| crystal | space group | measured | functional | result |
|---|---|---|---|---|
| FeOCl·2H2O | P2/c | - | r2SCAN+rVV10 | ΔE$_{f}$ -1.2 eV/atom |
| FeF2 | C2/m | FeF2 (P42/mnm): volume 12.17 Å³/atom (diffraction) | r2SCAN+U | volume 12 Å³ per atom |
| GaRhI$_{6}$ | Fdd2 | - | r2SCAN+D4 | volumetric mass density 5.63 g/cm³; energy relative to the most stable decomposition products 39 meV per atom |
| Pa$_{3}$Os$_{2}$RhP$_{3}$ | I4$_{1}$md | - | DFT (r2SCAN) | net magnetization 0.0 μB/atom |